Simulation summary

GeSi₂N₄ (space group #9), ε_biax = -3% in the (001) plane, all other strains zero by DFT-PBE → electron effective mass 0.74 electron masses
C54 titanium disilicide, +2% [001] uniaxial strain by DFT-PBEsol → volume 14.0 Å³ per atom; vs experiment: unstrained TiSi2 (Fddd): volume 14.14 Å³/atom (diffraction)
Ni₂WSn (space group #225), same cell size and shape as Ni₂MnSn by PW91 → calculated band gap 0.00 eV
In₃Ga₂PSb₄ (space group #160) by DFT-PBE → volume 31.8 Å³ per atom
AuBr, sheet by revPBE+D3(BJ) → ionization energy 5.21 eV
perovskite KNiF3 (space group Pm-3m) by DFT-PBEsol → largest spin moment on one atom 1.500 μB; vs experiment: ordered moment 1.9 μB (perovskite, for Ni, neutron diffraction)
cesium hexafluorotitanate (Cs₂TiF₆) (space group #164), -1.2% [11̄00] uniaxial strain by DFT-r2SCAN → mean transverse strain 0.435 %
W2VN3 (space group Immm) by MACE-MPA-0 (machine-learned potential) (remark: not the ground state) → lowest optical phonon at the zone centre (negative if imaginary) -132.7 cm⁻¹
orthorhombic ZnSb (space group Pbca), -2% uniaxial strain along [100] by MACE-MPA-0+D3(BJ) (machine-learned potential) → energy relative to the unstrained cell 1.678 meV/atom, uniaxial stress, positive in tension -1.103 GPa
MgSb₂ (space group #38) by DFT-PBE → density of states within about 0.4 eV of the Fermi level 0.456 states/eV per atom
V3CB2 (space group Amm2) by optB88-vdW → density of states within about 0.4 eV of the Fermi level 0.619 states/eV per atom
TiSeTe, 2D slab by DFT-PBE → electron affinity 5.32 eV
10H-silicon carbide (space group #156), -2% [0001] uniaxial strain by SevenNet-0 (machine-learned potential) → energy relative to the unstrained cell 5.147 meV/atom, uniaxial stress, positive in tension -7.889 GPa
TaZrC2 (space group P4/mmm) by MACE-MPA-0 (machine-learned potential) → bulk modulus 329 GPa
CuAu-ordered AlGaN₂ (space group #115), -1% biaxial strain parallel to (001) by PET-MAD-S 1.6+D3(BJ) (machine-learned potential) → energy relative to the unstrained cell 1.873 meV/atom, mean in-plane stress, positive in tension -2.895 GPa
PbMgSeTe (space group #160) by rVV10 → hole mass (harmonic mean over directions) 0.374 m_e, shear modulus (Hill average) 9.68 GPa, Young's modulus (Hill average) 26.52 GPa, elastic constant C11 46.66 GPa, elastic constant C12 27.40 GPa
BaNiS₂ (space group #129) by MS2 (remark: doubtful) → density of states within about 0.2 eV of the Fermi level 0.316 states/eV per atom
ideal β-cristobalite germania by DFT-PBEsol → volume 20.8 Å³ per atom; vs experiment: GeO2 (P42/mnm): volume 9.23 Å³/atom (diffraction)
Sc₃InN₄ (space group #166), -4.5% uniaxial deformation along [0001], cell otherwise fixed by PET-OMAD-S+D3(BJ) (machine-learned potential) → energy relative to the unstrained cell 28.30 meV/atom, uniaxial stress, positive in tension -18.23 GPa
cubic strontium stannate, +2% [111] uniaxial strain by DFT-PBE (remark: doubtful) → hole mass (harmonic mean over directions) 1.051 m_e
Fe5Ni (space group R-3m), +0.8% biaxial strain in the (11-20) plane by MACE-MPA-0 (machine-learned potential) → energy relative to the unstrained cell -0.038 meV/atom, mean in-plane stress, positive in tension -0.106 GPa
CuNiCl4 (space group Cmmm), on the lattice of CuFeCl4 by DFT-PBEsol → density of states within about 0.2 eV of the Fermi level 0.578 states/eV per atom, spin polarisation near the Fermi level 66.63 %, largest spin moment on one atom 1.117 μB
LaRhGe3 (space group I4mm) by DFT-PBEsol → volume 19.4 Å³ per atom
In5PNSb3 (space group R3m) by DFT-PBEsol → density of states within about 0.2 eV of the Fermi level 0.194 states/eV per atom
SiMo₄Ge₇ (space group #6), +0.5% biaxial strain parallel to (001) by PET-OMAD-S (machine-learned potential) → energy relative to the unstrained cell 0.821 meV/atom, mean in-plane stress, positive in tension 1.711 GPa
AlPS4 (space group I222), +2.4% biaxial strain in the (001) plane by MACE-MPA-0+D3(BJ) (machine-learned potential) (remark: doubtful: it relaxed to a cell whose proportions differ from the given one's by over 8%) → energy relative to the unstrained cell 5.260 meV/atom, mean in-plane stress, positive in tension 1.436 GPa
molybdenum disulphide (MoS₂), 2D slab, in-plane strain: +1.5%, biaxial by DFT-PBE → calculated band gap 1.32 eV
V2AlO4 (space group Imma) by DFT-r2SCAN → magnetic moment 0.71 μB per atom
Hf₃Zr₅N₈ (space group #187) by PET-OMAD-S (machine-learned potential) → volume 11.6 Å³ per atom
LaYAl₂O₆ (space group #155) by revPBE (remark: doubtful: it includes the strain energy of another functional's geometry) → formation energy -3.08 eV per atom
AsTe (space group #225), -0.5% biaxial strain parallel to (001) by rev-vdW-DF2 (remark: without LO-TO splitting) → highest zone-center phonon 138 cm⁻¹
w-BN (space group P63mc) by GW (G₀W₀@PBE) → calculated smallest direct gap 10.23 eV; vs experiment: BN (hexagonal (layered), P63/mmc): smallest direct gap 6.42 eV (film, 300 K, photocurrent excitation spectroscopy)